{"formula": "PuF4", "sg": "P-421c", "xc": "HSE06", "computed VBM–CBM gap [eV]": 3.67}
{"formula": "trigonal BaO6Pa2", "sg": "No. 164", "xc": "HSE06", "computed VBM–CBM gap [eV]": 4.90}
{"formula": "zincblende BP", "sg": "No. 216", "xc": "DD-r²SCANH", "computed VBM–CBM gap [eV]": 2.00, "measured": "band gap 2.0 eV (adamantine, 300 K)"}
{"formula": "trigonal Li2MoN2", "sg": "No. 164", "xc": "HSE06", "computed VBM–CBM gap [eV]": 0.00}
{"formula": "Ruddlesden–Popper Sr3V2O7", "sg": "I4/mmm", "xc": "r2SCAN", "computed VBM–CBM gap [eV]": 0.00}
{"formula": "triclinic CuGa4NiS8", "sg": "No. 1", "xc": "r2SCAN", "computed VBM–CBM gap [eV]": 0.38}
{"formula": "SrLaCuGaO5", "sg": "Cm", "xc": "r2SCAN", "computed VBM–CBM gap [eV]": 0.70}
{"formula": "orthorhombic F8H2Mn5", "sg": "No. 31", "xc": "r²SCAN+U", "computed VBM–CBM gap [eV]": 3.27}
{"formula": "orthorhombic B4Dy2OsRe", "sg": "No. 26", "xc": "PBE", "remark": "4f levels left out", "computed VBM–CBM gap [eV]": 0.00}
{"formula": "Tl2HgO2", "sg": "C2/m", "xc": "rev-vdW-DF2", "computed VBM–CBM gap [eV]": 1.34}
{"formula": "zavaritskite (BiFO)", "xc": "DD-r²SCANH with spin-orbit coupling", "computed VBM–CBM gap [eV]": 4.91, "measured": "band gap 3.6 eV (direct)"}
{"formula": "monoclinic I3NaPd", "sg": "No. 10", "xc": "r²SCAN+rVV10", "computed VBM–CBM gap [eV]": 0.72}
{"formula": "α-AgF2", "sg": "Pbca", "xc": "HSE06", "computed VBM–CBM gap [eV]": 2.57, "measured": "band gap 2.2 eV (alpha-AgF2, ceramic, spectroscopic ellipsometry)"}
{"formula": "triclinic CuF7Fe", "sg": "No. 2", "xc": "r2SCAN", "computed VBM–CBM gap [eV]": 0.09}
{"formula": "tetragonal Ge2Mn2P", "sg": "No. 116", "xc": "PBE", "computed VBM–CBM gap [eV]": 0.00}
{"formula": "tetragonal GeLi6S", "sg": "No. 141", "xc": "HSE06", "computed VBM–CBM gap [eV]": 1.28}
{"formula": "orthorhombic Be3MgO4", "sg": "No. 31", "xc": "evGW0", "computed VBM–CBM gap [eV]": 9.64}
{"formula": "RhVO4", "sg": "P21", "xc": "r²SCAN+rVV10", "computed VBM–CBM gap [eV]": 0.48}
{"formula": "double perovskite AlNbO6Sr2", "xc": "an optimally tuned hybrid with spin-orbit coupling", "computed VBM–CBM gap [eV]": 5.20}
{"formula": "monoclinic FeO6Sr2W", "sg": "No. 14", "xc": "PBE", "computed VBM–CBM gap [eV]": 0.00}
{"formula": "tetragonal H3Ti4", "sg": "No. 131", "xc": "r2SCAN", "computed VBM–CBM gap [eV]": 0.00}
{"formula": "trigonal Li2O7Pd3", "sg": "No. 143", "xc": "DD-r²SCANH with spin-orbit coupling", "computed VBM–CBM gap [eV]": 2.98}
{"formula": "tetragonal BaO8Ta2Th", "sg": "No. 82", "xc": "HSE06", "computed VBM–CBM gap [eV]": 6.05}
{"formula": "orthorhombic AlBrO", "sg": "No. 59", "xc": "HSE06", "computed VBM–CBM gap [eV]": 5.51}